DFT results

[B3LYP] α-K2Hg3Sn2S8: a-axis length = 20.242 Å, length of lattice vector b = 10.064 Å, lattice constant c = 9.263 Å; vs experimental value: a = 19.563, b = 9.853, c = 8.467 Å (293 K, diffraction, on the paper's own axes)
[RPBE] tetragonal ScCu2 [I4/mmm, tetragonal]: a-axis length = 3.348 Å, lattice constant c = 8.472 Å
[AM05] hexagonal Ti2Ga [P63/mmc, hexagonal]: a-axis length = 4.474 Å, lattice constant c = 5.385 Å; vs experimental value: a = 4.51 Å (NiAs type)
[LDA] ThOS [P4/nmm]: a-axis length = 3.915 Å, lattice constant c = 6.649 Å; vs experimental value: a = 3.958, c = 6.747 Å (100 K, diffraction)
[HSEsol] brown phase BaNd2CuO5: a-axis length = 6.645 Å, lattice constant c = 5.764 Å; vs experimental value: a = 6.695, c = 5.819 Å (diffraction)
[PBE] cubic Yb [Fm-3m, cubic]: a-axis length = 5.224 Å; vs experimental value: a = 5.46 Å (fcc, 298 K)
[PBE0] RbInS2 [C2/c]: a-axis length = 11.210 Å, length of lattice vector b = 11.210 Å, lattice constant c = 15.729 Å, lattice parameter β = 100.33 °; vs experimental value: a = 11.065, b = 11.064, c = 15.58 Å (single crystal, 153 K, single-crystal X-ray diffraction, on the paper's own axes)
[SCAN] hexagonal YAuGe [P63mc, hexagonal]: a-axis length = 4.373 Å, lattice constant c = 7.420 Å; vs experimental value: a = 4.41, c = 7.309 Å (diffraction)
[rev-vdW-DF2] defect stannite HgIn2Te4: a-axis length = 6.247 Å, lattice constant c = 12.688 Å; vs experimental value: a = 6.186, c = 12.37 Å (defect stannite)
[r2SCAN] orthorhombic BiSeI [Pnma, orthorhombic]: a-axis length = 8.954 Å, length of lattice vector b = 4.257 Å, lattice constant c = 11.043 Å; vs experimental value: a = 8.697, b = 4.221, c = 10.574 Å (293 K, diffraction, on the paper's own axes)
[LDA] defect chalcopyrite HgGa2Se4 [I-4, tetragonal]: a-axis length = 5.639 Å, lattice constant c = 10.712 Å; vs experimental value: a = 5.715, c = 10.78 Å (defect chalcopyrite, 298 K)
[vdW-DF2] monoclinic K3Mo10O30 [C2/m, monoclinic]: a-axis length = 18.823 Å, length of lattice vector b = 7.673 Å, lattice constant c = 10.232 Å, lattice parameter β = 118.69 °
[r2SCAN+D3] tetragonal TmNi2B2C [I4/mmm, tetragonal]: a-axis length = 3.450 Å, lattice constant c = 10.451 Å; vs experimental value: a = 3.494, c = 10.613 Å (298 K)
[optB88-vdW] tetragonal La5Si3 [I4/mcm, tetragonal]: a-axis length = 8.019 Å, lattice constant c = 13.833 Å; vs experimental value: a = 7.95, c = 14.04 Å (Cr5B3 type)
[HSE06] Ba [Im-3m]: a-axis length = 5.118 Å; vs experimental value: a = 5.02 Å (bcc)
[LDA] rhombohedral NaInSe2 [R-3m, rhombohedral]: a-axis length = 3.928 Å, lattice constant c = 20.497 Å; vs experimental value: a = 3.972, c = 20.89 Å (powder, X-ray diffraction)